Q: What does r²SCAN give for a (11$\bar{3}$) slab of SrLaMgTaO$_6$ (space group #7)?
A: The surface energy σ is 1.39 J m-2.

Q: What does r²SCAN give for Be$_4$WN$_4$ (space group #160)?
A: The formation energy per atom is -1.05 eV per atom.

Q: What does HSE give for CuHg$_2$Cd$_8$MoTe$_8$Se$_4$ (space group #8)?
A: The calculated bandgap energy is 0.78 eV.

Q: What does HSE06 with spin-orbit coupling give for Hg$_2$Be$_2$AuAlTe$_6$ (space group #5)?
A: The calculated bandgap energy is 1.26 eV.

Q: What does r²SCAN give for Ca2Pt4Ge3 (space group Cmce)?
A: The shear modulus is 36 GPa and the Young's modulus E is 99 GPa.

Task: estimate the HSE result for Mo7S13 (space group Pmma).
Answer: calculated bandgap energy 0.00 eV

Q: What does HSE06+D3 give for PtRuP8F24 (space group Cmm2)?
A: The formation energy per atom is -2.36 eV per atom.

Task: estimate the BEEF-vdW result for C54 titanium digermanide (space group #70).
Answer: magnetic moment per atom 0.00 μ_B/atom

Task: estimate the r²SCAN result for ScTi$_3$C$_3$N (space group #129).
Answer: formation energy per atom -1.25 eV per atom

Q: What does r2SCAN+rVV10 give for a (101) slab of Rb$_2$LiAlAs$_2$ (space group #51) (remark: about 1.1 eV more on a face of like energy)?
A: The EA (semi-local DFT) is 1.95 eV and the ionization energy (IE) calculated with a semilocal XC functional is 2.09 eV.

Q: What does r²SCAN give for a (211) slab of Mo$_3$As (space group #223)?
A: The work function φ is 4.07 eV.

Task: estimate the r²SCAN result for Mo13N24 (space group P-6m2).
Answer: crystal density 7.47 g/cm³, energy relative to the most stable decomposition products 55 meV atom⁻¹, E$_{coh}$ 5.48 eV per atom and density of states at the Fermi level 0.08 per eV per atom

Task: estimate the r²SCAN result for CuNi$_{14}$CoTh$_{16}$N$_{32}$ (space group #8) (remark: the magnetic order is undecided).
Answer: site magnetic moment (max.) 1.41 μ_B, J$_s$ 0.03 T, unsigned degree of spin polarisation at E$_F$ 35 % and energy of the lowest non-ferromagnetic order relative to the ferromagnetic state 0.0 meV per magnetic atom

Q: What does r²SCAN give for Zn$_{30}$SiTe$_{29}$ (space group #1)?
A: The crystal density is 5.56 g/cm³, the E$_{coh}$ is 2.42 eV per atom and the density of states at the Fermi level is 0.103 per eV per atom.

Task: estimate the r²SCAN result for Ag$_2$HgGeSe$_2$S$_2$ (space group #4) (spin-unpolarized).
Answer: formation energy per atom -0.27 eV per atom

Q: What does r²SCAN give for a (111) slab of Sc$_2$Ta$_3$Ge$_4$ (space group #62)?
A: The surface energy σ is 1.88 J m-2.

Q: What does HSE give for Na5TlCo2Hf2V6O24 (space group C2/c)?
A: The calculated bandgap energy is 3.05 eV.

Task: estimate the r²SCAN result for MgPtAu3ScO6 (space group P6322).
Answer: magnetic moment per atom 0.00 μ_B/atom

Experimentally, GeSe (P63mc) has an optical gap of 0.5 eV (nanostructure, doped, 295 K, synchrotron FTIR absorbance).
Q: What does HSE give for hexagonal germanium selenide?
A: The calculated bandgap energy is 0.17 eV.

Task: estimate the DD-r2SCANH result for Li2CaMgAl2N4 (space group P-1).
Answer: offset of the lowest direct gap above the band gap computed with DD-r²SCANH 0.00 eV

Q: What does r²SCAN give for LiTa3Os4 (space group R-3m)?
A: The shear modulus is 136 GPa and the Young's modulus E is 350 GPa.

Q: What does r²SCAN give for a (111) slab of Ba$_2$O(O$_2$) (space group #129)?
A: The surface energy σ is 0.47 J m-2.

Q: What does r2SCANh give for K$_2$CuV$_2$O$_8$ (space group #4)?
A: The volume per atom is 15.5 Å^3/atom.

Task: estimate the HSE result for Be$_3$TaN$_3$ (space group #187).
Answer: calculated direct band gap 2.49 eV and calculated SOC-corrected band gap 2.04 eV

Task: estimate the HSE06+D3 result for NiTi$_6$S$_{14}$ (space group #148).
Answer: magnetic moment per atom 0.00 μ_B/atom

Q: What does r²SCAN give for a (11$\bar{2}$2) slab of BaPtBi (space group #187)?
A: The work function φ is 3.38 eV.

Task: estimate the HSE result for Tl$_3$Ga$_3$(TeO$_6$)(AsO$_4$)$_2$ (space group #150).
Answer: volume per atom 14.9 Å^3/atom

Q: What does r²SCAN give for Ni$_9$Pt (space group #139)?
A: The crystal density is 10.38 g/cm³, the energy relative to the most stable decomposition products is 178 meV atom⁻¹, the E$_{coh}$ is 4.61 eV per atom and the density of states at the Fermi level is 1.40 per eV per atom.

Task: estimate the r²SCAN result for MnFe2Ge2 (space group Pmma).
Answer: calculated bandgap energy 0.00 eV

Task: estimate the r²SCAN result for KB4O6 (space group P-3).
Answer: magnetic moment per atom 0.00 μ_B/atom

Task: estimate the HSEsol result for Mg$_3$Zn$_5$Mo$_8$O$_{31}$(O$_2$) (space group #6).
Answer: volume per atom 12.9 Å^3/atom

Q: What does r2SCAN+rVV10 give for Ta8InTe (space group P4/nmm)?
A: The E$_{surf}$ for the lowest-energy termination of the most easily formed face is 0.50 J m-2.